Simulation summary

Ca2MnVO5 (Ima2)
functional: PBE+U
lattice constant a: 15.29 Å
lattice constant b: 5.654 Å
unit-cell parameter c: 5.462 Å

tetragonal La2 O6 Ru1 Sc1 (P4/mmm, no. 123)
functional: DFT (PBEsol)
remark: doubtful
magnetic moment per atom: 0.04 μB/atom

TiSi7C8 (P3m1)
functional: DFT (LDA)
hole conductivity effective mass (directional harmonic mean): 0.851 m_e

rhombohedral Mo2 N5 Zr3 (R-3m, no. 166), at 2 GPa
functional: DFT (PBEsol)
volume strain εV: -0.655 %

LiSn2As2 (R-3m)
functional: DFT (PBEsol)
density ρ: 5.739 g cm⁻³
average nearest-neighbour interatomic distance: 2.714 Å
lattice constant a: 3.987 Å
unit-cell parameter c: 24.85 Å
mean distance between the lithium site and the 6 closest atoms: 2.779 Å

orthorhombic Mo4 W3 (Fmmm, no. 69), biaxially strained by +1.6% in the (001) plane
functional: CHGNet 0.3.0 (machine-learned potential)
strain energy per atom: 6.310 meV atom⁻¹
mean in-plane stress (negative in compression): 3.889 GPa

monoclinic Co3 Lu2 Si5 (C2/c, no. 15)
functional: DFT (PBE)
average volume per atom: 14.4 Å^3/atom

trigonal Nb1 S3 Se3 Sn2 (P3m1, no. 156), biaxially strained by -4.5% in the (0001) plane
functional: r2SCAN+rVV10
remark: doubtful: it includes the strain energy of another functional's geometry
strain energy per atom: 66.29 meV atom⁻¹

orthorhombic ordered WGe0.5Si1.5 (Amm2, no. 38)
functional: DFT (PBEsol)
lattice constant a: 4.569 Å
lattice constant b: 4.569 Å
unit-cell parameter c: 7.910 Å
density ρ: 10.55 g cm⁻³
average nearest-neighbour interatomic distance: 2.609 Å

cubic strontium titanium oxide, +1.2% axial strain in the [110] direction
functional: DFT (PBEsol)
average volume per atom: 11.9 Å^3/atom
observed: unstrained SrTiO3 (Pm-3m): volume = 11.91 Å³/atom (diffraction)

Sn2CGe (P-4m2)
functional: MACE-MPA-0 (machine-learned potential)
average volume per atom: 22.3 Å^3/atom

trigonal Re1 Se3 Te1 W1 (P3m1, no. 156), at 6 GPa
functional: r2SCAN+D3(BJ)
lattice constant a: 3.334 Å
unit-cell parameter c: 12.36 Å
density ρ: 10.25 g cm⁻³
average nearest-neighbour interatomic distance: 2.532 Å
mean distance between the tungsten site and the 6 closest atoms: 2.604 Å